DFT results

Hg6SeTe5 (space group P2), As substituting for Te (site 1 of 3), 1 in 10 by PBEsol+D3(BJ) -> calculated widest gap near the Fermi level 0.540 eV, calculated gap between filled and empty levels 0.000 eV
trigonal CrKO<sub>8</sub>S<sub>2</sub> (space group No. 147) by r2SCAN+rVV10 -> calculated widest gap near the Fermi level 3.143 eV, calculated gap between filled and empty levels 3.143 eV
chalcopyrite CuBSe2 (space group I-42d), Fe substituting for B, 1 in 10 by PBEsol (remark: doubtful: the moment doesn't fit the electron count, so bands are partly filled on this k-mesh) -> calculated widest gap near the Fermi level 0.495 eV, calculated gap between filled and empty levels 0.000 eV
RbScHgF6 (space group P312) by HSE06 -> calculated widest gap near the Fermi level 5.405 eV, calculated gap between filled and empty levels 5.405 eV
monoclinic aluminum(III) oxide (space group No. 6), neutral vacant Al site (site 5 of 6), supercell size: 30 atoms by LAK -> calculated widest gap near the Fermi level 4.211 eV, calculated gap between filled and empty levels 0.425 eV [measured: undoped Al2O3 (α, R-3c): band gap 8.8 eV (direct)]
hexagonal Mo<sub>3</sub>Ni<sub>2</sub>O<sub>8</sub> (space group No. 186), Bi on the Ni site (6-fold site), 1 of 4 replaced by HISS (remark: doubtful: the cells may differ in a second way, such as a distortion that only some of them made, so their differences needn't come from the stated change) -> calculated widest gap near the Fermi level 0.876 eV, calculated gap between filled and empty levels 0.520 eV, largest spin moment on one atom 1.751 μB [measured: undoped Mo3Ni2O8 (polar hexagonal A2Mo3O8 (kamiokite type), P63mc): band gap 1.7 eV (single crystal, optical transmittance)]
triclinic Al<sub>2</sub>Ga<sub>5</sub>Sb<sub>7</sub> (space group No. 1), Pb on the Ga site (site 1 of 3), 1 of 10 replaced by r²SCAN -> calculated widest gap near the Fermi level 0.362 eV, calculated gap between filled and empty levels 0.000 eV
TlInTiF6 (space group Cm), neutral F vacancy (site 3 of 4), 36-atom cell by r²SCAN -> calculated widest gap near the Fermi level 2.485 eV, calculated gap between filled and empty levels 0.000 eV
rhombohedral AlBNP (space group No. 160), neutral O interstitial, supercell size: 64 atoms by HSE06+D3(BJ) -> calculated widest gap near the Fermi level 1.494 eV, calculated gap between filled and empty levels 1.494 eV
monoclinic GeO<sub>6</sub>Ta<sub>2</sub> (space group No. 9), S on the O site (site 4 of 6), 1 of 24 replaced by PBEsol -> calculated widest gap near the Fermi level 2.158 eV, calculated gap between filled and empty levels 2.158 eV
tetragonal Al<sub>2</sub>Ga<sub>5</sub>InN<sub>8</sub> (space group No. 115), neutral vacant N site (next to 1 Al, 2 Ga and 1 In), supercell size: 32 atoms by PBEsol -> calculated widest gap near the Fermi level 2.402 eV, calculated gap between filled and empty levels 0.000 eV
orthorhombic BGa<sub>2</sub>N<sub>3</sub> (space group No. 44) by HSE06 -> calculated widest gap near the Fermi level 4.101 eV, calculated gap between filled and empty levels 4.101 eV
tetragonal Al<sub>2</sub>AsGaP<sub>2</sub> (space group No. 119), Pb on the Al site, 10% Pb substitution by HSE06 -> calculated widest gap near the Fermi level 1.281 eV, calculated gap between filled and empty levels 0.486 eV, net spin moment of the cell 1 μB, largest spin moment on one atom 0.111 μB
cinnabar-type mercury(II) selenide, Mn on the Hg site, 1 of 12 replaced by HSE06 -> calculated widest gap near the Fermi level 1.273 eV, calculated gap between filled and empty levels 1.273 eV, net spin moment of the cell 5 μB, largest spin moment on one atom 4.532 μB [measured: undoped HgSe (F-43m): band gap 0.0 eV (zero-gap material)]
Ca4NiO6 (space group R-3c), Sc substituting for Ca (8-fold site), 6.25% Sc by PBEsol (remark: doubtful: the result may have an error that comes from the set-up or the analysis) -> calculated widest gap near the Fermi level 0.822 eV
indium orthovanadate-V, Na on the In site, 1 of 4 replaced by HSE06 (remark: doubtful: a hybrid seldom loses a moment, so this one has probably kept a false state from its start) -> calculated widest gap near the Fermi level 2.098 eV, calculated gap between filled and empty levels 1.406 eV, net spin moment of the cell 0.000 μB, largest spin moment on one atom 0.003 μB
BeCdSSe (space group P3m1), neutral Be-on-Cd antisite, 36-atom cell by DD-RSH-CAM -> calculated widest gap near the Fermi level 2.591 eV, calculated gap between filled and empty levels 2.591 eV
orthorhombic nickelous sulfate (space group No. 63) by HSE06 (remark: not the ground state) -> calculated widest gap near the Fermi level 4.730 eV, calculated gap between filled and empty levels 4.730 eV, largest spin moment on one atom 1.786 μB [measured: ordered moment 2.1 μB (CrVO4 type, for Ni, neutron diffraction)]
triclinic Al<sub>3</sub>Ga<sub>2</sub>N<sub>2</sub>P<sub>3</sub> (space group No. 1), neutral Ga antisite on the Al site (site 2 of 3), supercell size: 30 atoms by HISS -> calculated widest gap near the Fermi level 1.090 eV, calculated gap between filled and empty levels 1.090 eV
tetragonal BaClH<sub>5</sub>O<sub>3</sub> (space group No. 129), Y on the Ba site, 1 of 4 replaced by vdW-DF2 (remark: doubtful: the moment doesn't fit the electron count, so bands are partly filled on this k-mesh) -> calculated widest gap near the Fermi level 4.963 eV, calculated gap between filled and empty levels 0.000 eV
Sc2GaAl2N5 (space group R3m), neutral Al vacancy (site 1 of 2), 40-atom cell by r²SCAN (remark: doubtful) -> calculated widest gap near the Fermi level 0.991 eV
rhombohedral BrIPb (space group No. 166), neutral Pb interstitial, supercell size: 24 atoms by HSE06+D3(BJ) -> calculated widest gap near the Fermi level 1.470 eV, calculated gap between filled and empty levels 1.132 eV
rhombohedral Sb<sub>2</sub>SnTe<sub>4</sub> (space group No. 166), P on the Sb site, 1 of 8 replaced by HISS -> calculated widest gap near the Fermi level 0.559 eV, calculated gap between filled and empty levels 0.559 eV
orthorhombic Mg<sub>2</sub>O<sub>7</sub>SrTi<sub>2</sub> (space group No. 44), neutral vacant O site (next to 1 Mg and 2 Ti), supercell size: 24 atoms by DD-r2SCANH (remark: doubtful: the moment doesn't fit the electron count, so bands are partly filled on this k-mesh) -> calculated widest gap near the Fermi level 2.457 eV, calculated gap between filled and empty levels 0.000 eV, net spin moment of the cell 1.5 μB, largest spin moment on one atom 0.347 μB
tetragonal barium metatantalate (space group No. 123) by B3PW91 -> calculated widest gap near the Fermi level 3.897 eV, calculated gap between filled and empty levels 3.897 eV [measured: BaTa2O6 (orthorhombic): band gap 4.1 eV]
1T-stannic sulfide, Ru on the Sn site, 1 of 9 replaced by DD-r2SCANH -> calculated widest gap near the Fermi level 0.826 eV, calculated gap between filled and empty levels 0.000 eV, net spin moment of the cell 2 μB, largest spin moment on one atom 1.370 μB [measured: undoped SnS2 (berndtite, P-3m1): band gap 2.1 eV]
Rb4CdP2 (space group R-3m), S substituting for P, 1 in 8 by PBEsol -> calculated widest gap near the Fermi level 0.440 eV, calculated gap between filled and empty levels 0.000 eV
zinc-blende magnesium telluride, Ge on the Mg site, 1 of 27 replaced by PBEsol -> calculated widest gap near the Fermi level 1.397 eV, calculated gap between filled and empty levels 1.397 eV [measured: undoped MgTe (F-43m): band gap 3.5 eV (quoted in the Experimental column of Table 1)]
monoclinic BBa<sub>8</sub>O<sub>15</sub> (space group No. 8) by LC-ωPBE (remark: doubtful) -> calculated widest gap near the Fermi level 5.578 eV
alpha-PbO2-type germanium(IV) oxide, Pt on the Ge site, 1 of 16 replaced by DD-RSH-CAM -> calculated widest gap near the Fermi level 5.271 eV, calculated gap between filled and empty levels 5.271 eV [measured: undoped GeO2 (rutile, P42/mnm): band gap 4.68 eV (10 K, optical absorption)]
orthorhombic Ag<sub>2</sub>CdS<sub>2</sub>Se<sub>2</sub>Sn (space group No. 42) by HSE06 -> calculated widest gap near the Fermi level 0.924 eV, calculated gap between filled and empty levels 0.924 eV
monoclinic AsGaIn<sub>7</sub>P<sub>7</sub> (space group No. 6), S on the P site (site 5 of 7), 1 of 14 replaced by HSE06 -> calculated widest gap near the Fermi level 1.141 eV, calculated gap between filled and empty levels 0.000 eV